Computed values

r2SCANh run on C15 PrPt2 finished: a-axis lattice constant = 7.773 angstrom; vs experiment: a = 7.709 Å (diffraction)
HSE06+D3 run on α-CoI2 (remark: D3 may have made this false) finished: formation energy per atom = -0.58 eV/atom; vs experiment: formation enthalpy = -88.7 kJ/mol (298 K)
OFR2 run on NaCl-type YbAs finished: C33 = 167 GPa, C44 = 21.4 GPa, C66 = 21.4 GPa; vs experiment: C44 = 47 GPa (NaCl structure, single crystal, Brillouin scattering)
PBEsol run on zinc-blende ZnS in F-43m, on the r2SCAN structure (remark: on the structure from r²SCAN, of the electrons alone, at long wavelengths) finished: index of refraction = 2.47, n_max − n_min = 0.000; vs experiment: refractive index = 2.3 (β, 300 K); ZnS (wurtzite, P63mc): size of the birefringence = 0.02
BEEF-vdW run on CsCuS6 in P-1 finished: atomic volume = 28.8 A^3/atom; vs experiment: volume = 25.24 Å³/atom (diffraction)
BLYP run on brown phase BaNd2CuO5 finished: ion-clamped dielectric constant = 5.43
vdW-DF-cx run on Fe2TiO4 in Imma finished: formation energy per atom = -1.93 eV/atom; vs experiment: Fe2TiO4 (alloy, Fd-3m): formation enthalpy = -1491 kJ/mol (298.15 K, assessed from experimental phase-equilibrium data)
MS2 run on CoCO3 in R-3c finished: modulus of elasticity in shear (isotropic) = 59.9 GPa, tensile modulus (isotropic) = 156 GPa, Poisson's ratio (polycrystalline average) = 0.302, C11 = 261 GPa, C12 = 112 GPa, C13 = 81.5 GPa
revPBE run on MgCu2-type GdAl2 finished: site-resolved spin magnetic moment of Gd = 7.18 μ_B
PBEsol run on Sr2Bi2O5 in Pnma finished: formation energy per atom = -2.01 eV/atom
optB88-vdW run on AuCl3 in P21/c finished: formation energy per atom = -0.45 eV/atom; vs experiment: formation enthalpy = -117.6 kJ/mol (298.15 K)
revTPSS run on CsSCN in Pnma finished: formation energy per atom = -0.48 eV/atom; vs experiment: formation enthalpy = -50 kcal/mol (298 K, thiocyanate)
revPBE run on zircon DyVO4 finished: C33 = 283 GPa, C44 = 43.4 GPa, C66 = 18.9 GPa; vs experiment: C66 = 15 GPa (tetragonal I4_1/amd, 298 K, Brillouin scattering)
PBE0 run on YNiAl in P-62m finished: a-axis lattice constant = 6.979 angstrom, unit-cell edge length c = 3.862 angstrom; vs experiment: a = 7.039 Å (single crystal, single-crystal X-ray diffraction)
r2SCAN run on KF in Fm-3m finished: calculated E_g (direct) = 6.87 eV; vs experiment: band gap = 10.8 eV (rock salt, mostly low-temperature values)
LDA run on Eu3S4 in I-43d finished: formation energy per atom = -2.14 eV/atom
r2SCAN+D4 run on monoclinic ZnWO4 (remark: the highest polar mode's) finished: frequency of the q = 0 transverse optical mode = 864 cm^-1
r2SCANh run on triclinic CuWO4 in P-1 finished: C33 = 204 GPa, C44 = 81.6 GPa, C66 = 76.7 GPa
r2SCAN0 run on Pr3Ga3Ge2O10S3 in P-62c (remark: 4f levels left out) finished: calculated bandgap energy = 5.73 eV
r2SCANh run on BaYb2CuO5 in Pnma finished: calculated bandgap energy = 2.37 eV
HSE06 run on Fe2(SeO3)3 in P63/m finished: calculated bandgap energy = 3.65 eV
r2SCAN0, Reuss's bound, as under hydrostatic pressure run on PdCrO2 in R-3m finished: incompressibility = 193 GPa
optB88-vdW run on Cs2AgInCl6 double perovskite finished: formation energy per atom = -1.64 eV/atom
r2SCANh run on ScSI in Pmmn, based on the r²SCAN-rVV10 crystal structure finished: calculated bandgap energy = 2.61 eV